[r2SCAN+rVV10] Al(100) [Fm-3m]/CeO2(111) [Fm-3m] stack (remark: this method failed a lab check: work of separation): work of separation = 1.58 J/m²
[r2SCAN+rVV10] Fe(100) [Im-3m]/NaF(100) [Fm-3m] stack: shortest interatomic distance across the interface = 2.24 Å, interface dipole = 1.62 eV
[DFT (r2SCAN)] α-gallium sesquioxide in R-3c, no. 167: K_0 = 235 GPa [experimental value: bulk modulus 220 GPa (powder, synchrotron X-ray diffraction in a diamond-anvil cell)]
[HSE06+SOC] AlAs0.875P0.125/ZnSe0.9375Te0.0625 heterojunction, coherently strained to (110)-oriented ZnSe0.9375Te0.0625: VBO (AlAs0.875P0.125 − ZnSe0.9375Te0.0625) = 0.357 eV, calculated E_g(AlAs0.875P0.125) = 1.97 eV, calculated E_g(ZnSe0.9375Te0.0625) = 2.18 eV
[r2SCAN+rVV10 with HSE06 band edges] ZnF2(110) [P4_2/mnm] deposited on 4H SiC(10-10): VBO (ZnF2 − SiC) = -3.52 eV, CBO (ZnF2 − SiC) = -0.510 eV
[HSE06+SOC] Zn0.5Cd0.5Se0.5Te0.5/MgSe0.625Te0.375 heterojunction, coherently strained to (110)-oriented GaSb: CBO (MgSe0.625Te0.375 − Zn0.5Cd0.5Se0.5Te0.5) = 0.732 eV, VBO (Zn0.5Cd0.5Se0.5Te0.5 − MgSe0.625Te0.375) = 0.668 eV, calculated E_g(Zn0.5Cd0.5Se0.5Te0.5) = 1.44 eV, calculated E_g(MgSe0.625Te0.375) = 2.84 eV
[DFT (r2SCAN)] C7RuW6 in P6_3/mmc, no. 194: K_0 = 396 GPa
[HSE06+SOC] In0.75Ga0.25As/In0.125Al0.8125Ga0.0625As0.5625Sb0.4375 heterojunction, coherently strained to (001)-oriented InP: CBO (In0.125Al0.8125Ga0.0625As0.5625Sb0.4375 − In0.75Ga0.25As) = 1.07 eV, VBO (In0.75Ga0.25As − In0.125Al0.8125Ga0.0625As0.5625Sb0.4375) = 0.0342 eV, calculated E_g(In0.75Ga0.25As) = 0.448 eV, calculated E_g(In0.125Al0.8125Ga0.0625As0.5625Sb0.4375) = 1.55 eV
[r2SCAN+rVV10] 1L MoTe2 contacted by 1T-TaSe2: unrelaxed interfacial cleavage energy = 0.352 J/m², interfacial spacing = 3.38 Å, WF of the contact = 4.84 eV
[r2SCAN+rVV10] YB6(110) [Pm-3m]/CaS(100) [Fm-3m] stack: shortest interatomic distance across the interface = 2.73 Å, interface dipole = 0.411 eV
[DFT (r2SCAN)] MgNTi3 in Pm-3m, no. 221: K_0 = 149 GPa
[r2SCAN with HSE06 band edges] Mo on BeTe(001) (remark: this method failed a lab check: a barrier's change between two contacts on one III–V crystal; this method failed a lab check: a barrier's change between two nitrides or other such compounds on Si or Ge): electron injection barrier = 2.38 eV, hole injection barrier = 0.0259 eV
[r2SCAN+rVV10] BaTiF6(11-20) [R-3m]/CaMg2As2(0001) [P-3m1] stack: work of separation = 0.572 J/m², shortest interatomic distance across the interface = 1.92 Å, interface dipole = 0.345 eV
[DFT (r2SCAN)] BeCo2Si in Fm-3m, no. 225: largest local moment = 0.39 μ_B, magnetic polarization J = 0.00 T, abs((N_↑ − N_↓)/(N_↑ + N_↓)) at E_F = 0.00 %, magnetic energy difference ΔE = E_other − E_FM (lowest-energy other order) = -11 meV per magnetic atom
[DFT-PBEsol] (001)-oriented PZr3 surface in Pnma, no. 62: surface energy = 2.03 J/m²
[r2SCAN+rVV10 with HSE06 band edges] Ta2Ni(110) [I4/mcm]/ZnF2(101) [P4_2/mnm] (remark: this method failed a lab check: a barrier's change between two metals on one substrate): electron injection barrier = 1.27 eV, hole injection barrier = 4.88 eV
[r2SCAN+rVV10] PbSe(100) [Fm-3m]/TiS2(0001) [P-3m1] stack: work of separation = 0.497 J/m², shortest interatomic distance across the interface = 3.26 Å, interface dipole = -1.42 eV
[a dielectric-dependent hybrid+SOC] AgNbO3/KNbO3 on AgNbO3(001) (remark: this method failed a lab check: barrier for electrons): CBO (KNbO3 − AgNbO3) = -0.0646 eV
[r2SCAN+rVV10] P-3m1 TiTe2(0001) on Fm-3m LaTe(100): work of separation = 1.12 J/m², shortest interatomic distance across the interface = 3.15 Å, work function of TiTe2 minus that of LaTe = 2.24 eV
[r2SCAN+rVV10] CdF2(110) [Fm-3m]/ZnF2(110) [P4_2/mnm] stack: work of separation = 0.803 J/m², shortest interatomic distance across the interface = 1.92 Å, interface dipole = -1.49 eV
[r2SCAN+rVV10] Cr(110)/NaTaO3(120) interface (remark: this method failed a lab check: a work of adhesion's change between two substrates): work of separation = 1.71 J/m², interfacial work of adhesion (bounded above by 2γ of the metal) = 1.71 J/m², θ_c = 117 deg
[r2SCAN+rVV10 with HSE06 band edges] P-3m1 MgCl2(0001) on F-43m AlAs(110): VBO (MgCl2 − AlAs) = -3.24 eV, CBO (MgCl2 − AlAs) = 1.78 eV
[r2SCAN+rVV10] WSi2(001) [I4/mmm]/MgO(100) [Fm-3m] stack, lattice match 2 (remark: this method failed a lab check: work of separation): work of separation = 0.697 J/m²
[r2SCAN+rVV10 with HSE06 band edges] YPt3(100) [Pm-3m]/NaI(100) [Fm-3m] (remark: this method failed a lab check: a barrier's change between two metals on one substrate): electron injection barrier = 2.03 eV, hole injection barrier = 2.44 eV
[r2SCAN+rVV10] BN(0001) [P6_3/mmc]/Ba2ZrO4(001) [I4/mmm] stack, lattice match 2: work of separation = 0.266 J/m², shortest interatomic distance across the interface = 3.02 Å, interface dipole = -0.0293 eV
[r2SCAN+rVV10] WO3(001) [P4/nmm]/Ho2O3(100) [Ia-3] stack: work of separation = 1.28 J/m², shortest interatomic distance across the interface = 1.89 Å, interface dipole = 0.384 eV
[DFT (r2SCAN)] DyScRu4Si2C2 in Amm2: E_form = -0.66 eV/atom
[r2SCAN+rVV10] Al(111) [Fm-3m]/ZnTe(110) [F-43m] stack (remark: this method failed a lab check: work of separation): work of separation = 0.477 J/m²
[r2SCAN+rVV10] WTe2(001) [Pmn2_1]/SnS2(0001) [P-3m1] stack (remark: this method failed a lab check: work of separation): work of separation = 0.286 J/m²
[a dielectric-dependent hybrid+SOC] PbSnO3/SrSnO3 on Ba0.5Pb0.5Hf0.75Ti0.25O3(001) (remark: this method failed a lab check: barrier for electrons): CBO (SrSnO3 − PbSnO3) = -0.0502 eV
[DFT (r2SCAN)] TiNi9Ge2 in P-3m1: E_form = -0.30 eV/atom
[hybrid DFT (HSE06)] wurtzite aluminium nitride in P6_3mc, no. 186: calculated bandgap energy = 5.65 eV [experimental value: band gap 6.2 eV (2H, 300 K)]